How well do first-principles methods describe CsNdS2 (R-3m)?

Lattice constant c. Calculations give 23.73 Å with PBEsol. Experiment gives 23.926 Å.

Lattice constant a. Calculations give 4.163 Å with PBEsol. Experiment gives 4.19 Å.